| Formula | Symmetry | System | experimental value | Theory | Remark | Result |
|---|---|---|---|---|---|---|
| tetragonal CuSiO₃ | P4/m | - | CuSiO3 (dehydrated dioptase, R-3): band gap = 3.52 eV (powder, 300 K, UV-VIS reflectance) | r²SCAN+U+rVV10 | - | calculated smallest direct gap 2.89 eV |
| hexagonal LiRhCdSn | P6₃mc | - | - | r²SCAN+rVV10 | - | E_form -0.29 eV atom⁻¹ |
| hexagonal CsHf₂₄Sb₂₀Te₈ | P-6m2 | - | - | r²SCAN+rVV10 | - | cell volume per atom 28.7 A^3/atom |
| Hf16AgC12S8 | R3m | - | - | r2SCAN meta-GGA | - | E_form -1.23 eV atom⁻¹ |
| tetragonal MnNi₂Pt₃ (102) | P4/mmm | - | - | r2SCAN meta-GGA | - | surface energy per unit area 2.23 J m⁻² |
| InGaO3 | Pnma | - | - | r2SCAN meta-GGA | - | incompressibility 154 GPa |
| tetragonal SnTe₃ (001) | P4/mmm | - | - | RPBE | - | H adsorption energy (RPBE) 0.34 eV; ΔE_OH* (RPBE) 0.63 eV; difference in adsorption energy (H minus OH) calculated with the RPBE functional -0.29 eV |
| monoclinic AuSbO₄ | P2/m | - | - | the RPA on parting layers (on PBEsol's orbitals, with r²SCAN+rVV10's spacing and relaxation) | - | exfoliation energy per unit area at the RPA level 27.6 meV/Å^2 |
| triclinic Ti₁₀O₁₉ | P-1 | - | - | r2SCAN meta-GGA | - | net spin moment 0.02 μB/atom |
| GaNb4S8 | R3m | - | GaNb4S8 (F-43m): volume = 19.14 Å³/atom (293 K, diffraction) | r2SCAN meta-GGA | - | cell volume per atom 19.5 A^3/atom |
| Ba4PoO6 | R-3c | - | - | r2SCAN meta-GGA | - | net spin moment 0.00 μB/atom |
| cubic NaBaHO | F-43m | - | - | r²SCAN+rVV10 | - | E_form -1.43 eV atom⁻¹ |
| orthorhombic NiPd₃Si₄ | Pmc2₁ | - | - | r2SCAN meta-GGA | - | cell volume per atom 14.0 A^3/atom |
| hexagonal HfCu₃ (30-31) | P6₃/mmc | - | - | r2SCAN meta-GGA | - | work function 4.20 eV |
| rhombohedral Hf₂MoAl₃ | R-3m | - | - | r2SCAN meta-GGA | - | net transport spin polarization along the majority-spin direction 0.00 %; minimum plasma frequency over all directions 3.25 eV; free-carrier plasma frequency along the direction where it is highest 4.75 eV; ρ_0λ 14.7 10⁻¹⁶ Ω m²; ρλ along the best axis 10.3 10⁻¹⁶ Ω m²; (ρλ)_max (worst axis) 18.8 10⁻¹⁶ Ω m² |
| CdSe | Fm-3m | start: HSE06 | - | G0W0@HSE06 | - | minimum direct gap minus fundamental gap (G0W0 on HSE06) 1.39 eV |
| tetragonal LaAlO₃ | I4/mcm | - | - | r2SCAN meta-GGA | - | net spin moment 0.00 μB/atom |
| monoclinic AgAlP₂S₆ | P2₁ | - | - | r²SCAN+rVV10 | - | sliding energy barrier 1.66 meV/Å^2 |
| hexagonal Cs₄Nb₄Mo₃O₁₄ | P-6 | - | - | r2SCAN meta-GGA | - | cell volume per atom 15.2 A^3/atom |
| Pt4CdTlB2 | I-42m | - | - | GGA-PBEsol | - | cell volume per atom 18.7 A^3/atom |
| monoclinic LiY₂AsO₆ | P2₁/c | - | - | r2SCAN meta-GGA | - | theoretical density 5.51 g/cm^3; energy relative to competing phases 28 meV/atom; cohesive energy (E_coh) 5.84 eV atom⁻¹ |
| InS | P63/mmc | - | - | r²SCAN+rVV10 | - | average surface energy of the equilibrium crystal shape 0.29 J m⁻²; largest {hkl} Wulff area fraction 70 %; flatness of the crystal's equilibrium form 4.29; elongation of the Wulff shape 1; equilibrium crystal shape (ECS) sphericity Ψ 0.66; E_form (5 nm NP) -0.609 eV atom⁻¹ |
| manganotapiolite (MnTa₂O₆) | - | - | MnTa2O6 (tantalite, Pbcn): density = 8.1 g/cm³ | r²SCANh | - | calculated smallest direct gap 2.75 eV; calculated electronic band gap E_g with SOC included 2.74 eV; theoretical density 8.07 g/cm^3; energy relative to competing phases 9 meV/atom |
| monoclinic GeWO₄ | C2/m | - | - | r²SCAN+rVV10 | - | theoretical density 8.75 g/cm^3; cohesive energy (E_coh) 5.98 eV atom⁻¹ |
| tetragonal Cd₅SeS₄ | I4/m | point defect Cl_{S} | - | the study of a defect (r²SCAN, against HSE06's band edges) | - | defect formation enthalpy at mid-gap E_F under the growth conditions most favourable to the defect -1.00 eV |
| tetragonal HgCdZn₂Te₄ | I-4 | - | - | G0W0@r²SCAN (with r²SCAN's spin-orbit coupling added) | - | calculated min. direct gap (G0W0, incl. SOC) 1.30 eV; smallest vertical gap minus band gap by single-shot GW including spin-orbit effects 0.00 eV |
| orthorhombic Li₆Ba₈Mg₂NF₂₃ (011) | Imm2 | - | - | HSE06, as a correction to r²SCAN | from the mean of two faces 0.5 eV apart | IP_HSE06 3.00 eV; EA (HSE06) -0.42 eV |
| cubic TiV₂O₇ | Pa-3 | - | - | r2SCAN meta-GGA | - | shear modulus 39 GPa; Young's modulus (Y) 97 GPa |
| Zn26SnTe27 | F-43m | no spin | - | r²SCAN+rVV10 | - | E_form -0.49 eV atom⁻¹ |
| monoclinic Ag₄CrF₇ | P2₁ | - | - | r2SCAN meta-GGA | - | theoretical density 6.11 g/cm^3; energy relative to competing phases 18 meV/atom; cohesive energy (E_coh) 3.58 eV atom⁻¹ |
| orthorhombic Li₇BiSe₂ | Immm | - | - | r2SCAN meta-GGA | - | shear modulus 24 GPa; Young's modulus (Y) 56 GPa |
| tetragonal Li₇BiS₂ (101) | I4₁md | - | - | r²SCAN+rVV10 | - | surface energy per unit area 0.55 J m⁻² |